Formation energy: calculated and measured

argyrodite-type Ag7AsS6
- calculated, OFR2: -0.105 eV/atom
- calculated, DFT (PBE): -0.075 eV/atom
- calculated, DFT (r2SCAN): -0.151 eV/atom
- calculated, PBE0: -0.173 eV/atom
- calculated, DFT (LDA): -0.066 eV/atom
- expt.: -201.9 kJ/mol, or -0.1495 eV/atom (formation enthalpy, powder, 298 K, EMF with solid electrolyte)
- expt.: -201 kJ/mol, or -0.149 eV per atom (formation enthalpy, by electromotive force measurements)

tetragonal Cr5Si3
- calculated, DFT (r2SCAN): -0.19 eV/atom
- calculated, PBE0: -0.019 eV/atom
- calculated, DFT (PBEsol): -0.365 eV/atom
- calculated, hybrid DFT (HSE06): -0.029 eV/atom
- calculated, DFT (PBE): -0.303 eV/atom
- expt.: -280 kJ/mol, or -0.363 eV/atom (formation enthalpy, 298 K)
- expt.: -50.5 kcal/mol, or -0.274 eV/atom (formation enthalpy, 298 K)
- expt.: -64 kcal/mol, or -0.347 eV/atom (formation enthalpy, 298 K)

MgCN2 (R-3m)
- calculated, hybrid DFT (HSE06): -0.627 eV/atom
- calculated, DFT (LDA): -0.837 eV/atom
- calculated, DFT (r2SCAN): -0.754 eV/atom
- calculated, DFT (PBE): -0.65 eV/atom
- calculated, MACE-MPA-0 (machine-learned potential): -0.703 eV/atom
- expt.: -60.3 kcal/mol, or -0.654 eV/atom (formation enthalpy, 298 K)

Sc2S3 (Fddd)
- calculated, hybrid DFT (HSE06): -2.152 eV/atom
- calculated, DFT (r2SCAN): -2.197 eV/atom
- calculated, r2SCAN+rVV10: -2.215 eV/atom
- calculated, DFT (PBEsol): -1.994 eV/atom
- calculated, r2SCAN+D3(BJ): -2.309 eV/atom
- expt.: -1171.5 kJ/mol, or -2.4284 eV/atom (formation enthalpy, 298 K)

ZrSiO4 (I41/amd)
- calculated, DFT (LDA): -3.564 eV/atom
- calculated, DFT (r2SCAN): -3.426 eV/atom
- calculated, DFT (PBE): -3.116 eV/atom
- calculated, DFT (PBEsol): -3.252 eV/atom
- calculated, hybrid DFT (HSE06): -3.286 eV/atom
- expt.: -2033.4 kJ/mol, or -3.5125 eV/atom (formation enthalpy, zircon, 298 K)
- expt.: -2023.8 kJ/mol, or -3.4959 eV/atom (formation enthalpy, zircon, 298 K)

Tl5Te2I (I4/mcm)
- calculated, DFT (r2SCAN): -0.48 eV/atom
- calculated, r2SCAN+rVV10: -0.456 eV/atom
- expt.: -301.1 kJ/mol, or -0.3901 eV/atom (formation enthalpy, 298 K, EMF)

LaPt (Cmcm)
- calculated, vdW-DF3-opt2: -1.192 eV/atom
- calculated, hybrid DFT (HSE06): -1.281 eV/atom
- calculated, rVV10: -1.21 eV/atom
- calculated, DFT (PBE): -1.165 eV/atom
- calculated, DFT (LDA): -1.115 eV/atom
- expt.: -199 kJ/mol, or -1.03 eV/atom (formation enthalpy, 298 K, high temperature calorimetry)

tetragonal WSi2 (I4/mmm)
- calculated, hybrid DFT (HSE06): -0.37 eV/atom
- calculated, DFT (PBE): -0.337 eV/atom
- calculated, DFT (r2SCAN): -0.312 eV/atom
- calculated, PBE0: -0.382 eV/atom
- calculated, DFT (PBEsol): -0.448 eV/atom
- expt.: -22 kcal/mol, or -0.318 eV/atom (formation enthalpy, C11 tetragonal)
- expt.: -91.5 kJ/mol, or -0.316 eV/atom (formation enthalpy, tetragonal)

Na2O2 (P-62m)
- calculated, DFT (PBEsol): -1.088 eV/atom
- calculated, revTPSS: -1.072 eV/atom
- calculated, PBE0: -1.07 eV/atom
- calculated, DFT (LDA): -1.295 eV/atom
- calculated, DFT (r2SCAN): -1.197 eV/atom
- expt.: -510.9 kJ/mol, or -1.324 eV/atom (formation enthalpy, 298 K)
- expt.: -504.6 kJ/mol, or -1.307 eV/atom (formation enthalpy, 298 K)
- expt.: -124 kcal/mol, or -1.34 eV/atom (formation enthalpy)

PbCl2-type YbH2
- calculated, DFT (PBE): -0.568 eV/atom
- calculated, DFT (r2SCAN): -0.709 eV/atom
- expt.: -42.1 kcal/mol, or -0.609 eV/atom (formation enthalpy, 298 K)
- expt.: -43.3 kcal/mol, or -0.626 eV/atom (formation enthalpy, from dissociation pressures)

Mg(NO3)2·2H2O (P21/c)
- calculated, r2SCAN+rVV10: -1.047 eV/atom
- expt.: -336.62 kcal/mol for Mg(NO3)2(H2O)2, or -0.97317 eV/atom (formation enthalpy, 298 K)
- expt.: -336.8 kcal/mol for Mg(NO3)2(H2O)2, or -0.9737 eV/atom (formation enthalpy, 298 K)
- expt.: -1409 kJ/mol for Mg(NO3)2(H2O)2, or -0.9736 eV/atom (formation enthalpy)
- expt.: -1468.4 kJ/mol for Mg(NO3)2(H2O)2, or -1.0146 eV/atom (formation enthalpy, 298 K)

ZrTe2 (P-3m1)
- calculated, vdW-DF3-opt2: -0.894 eV/atom
- calculated, DFT (LDA): -0.947 eV/atom
- calculated, DFT (PBEsol): -0.89 eV/atom
- calculated, PBE+D3(BJ): -0.887 eV/atom
- calculated, vdW-DF-cx: -0.894 eV/atom
- expt.: -294.1 kJ/mol, or -1.016 eV/atom (formation enthalpy, powder, 298.15 K, fluorine combustion calorimetry)